compound & symmetry & case & experimental value & functional & remark & result \\
\hline
K$_2$CS$_3$·2H$_2$O & P1, #1 & - & - & r2SCAN & - & r2SCAN high-frequency relative permittivity 2.92 \\
CsMnF3 & R-3m & - & CsMnF3 (Pm-3m): ordered moment = 4.77 μB (for Mn, 10 K, neutron powder diffraction) & r2SCAN & - & maximum local magnetic moment 4.26 μ_B; saturation magnetisation μ_0M_s 0.00 T; energy by which FM order is favored over the best competing order -28 meV per magnetic atom \\
c-Zr3N4 & I-43d & compare: structure & volume = 10.94 Å³/atom (diffraction) & PBEsol & - & volume V from the PBE functional revised for solids (PBEsol) 10.76 Å^3/atom; E$_f$ (PBEsol) -1.684 eV per atom \\
Cs6AuSbTe & Imm2 & - & - & r2SCAN+rVV10 & - & mass density 4.09 g/cc; formation energy ΔE$_{cp}$ relative to the most competing phases 62 meV/atom; atomisation energy per atom 2.22 eV per atom \\
KBa2NbO5 & C2 & - & - & r2SCAN & - & net spin moment 0.00 μ_B/atom \\
Tb-Ni-Ga compound TbNiGa & P$\bar{6}$2m, #189 & - & - & PBE & 4f moments left out & net spin moment 0.00 μ_B/atom \\
NdTcB2O8 & P-1 & no spin & - & r2SCAN+rVV10 & - & elastic modulus 48 GPa \\
zinc imide & Pmn2$_1$, #31 & - & - & G₀W₀@r2SCAN, before the exciton & - & computed E$_g$ (G0W0, no excitonic correction) 2.20 eV \\
BaMnGe & P4/nmm & - & volume = 26.73 Å³/atom (diffraction) & PBE & - & volume per atom 29.7 Å^3/atom \\
iron molybdenum oxide (Fe$_2$Mo$_2$O$_9$) & R$\bar{3}$, #148 & - & - & r2SCAN+U & - & volume per atom 21.4 Å^3/atom \\
lithium palladium oxide (Li$_2$PdO$_2$) & I4/mmm, #139 & - & - & r2SCAN & - & elastic shear modulus 57 GPa; elastic modulus 141 GPa \\
Cs2KLaF6 & Fm-3m & - & - & PBE & - & computed band gap E$_g$ 6.04 eV \\
lithium iron oxide (Li$_2$FeO$_4$) & Pmn2$_1$, #31 & - & - & r2SCAN+U & - & heat of formation -1.37 eV per atom \\
Ca$_3$C$_2$O$_5$(SO$_4$)$_2$ & P2, #3 & - & - & HSE06 & - & computed band gap E$_g$ 7.11 eV \\
K$_4$MnO$_3$I$_2$ & P2$_1$/m, #11 & - & - & r2SCAN & - & volume per atom 30.6 Å^3/atom \\
lithium copper antimonide (Li$_2$CuSb) & F$\bar{4}$3m, #216 & - & - & HSEsol & - & computed minimum direct energy gap 1.92 eV; mass density 5.40 g/cc; formation energy ΔE$_{cp}$ relative to the most competing phases -8 meV/atom \\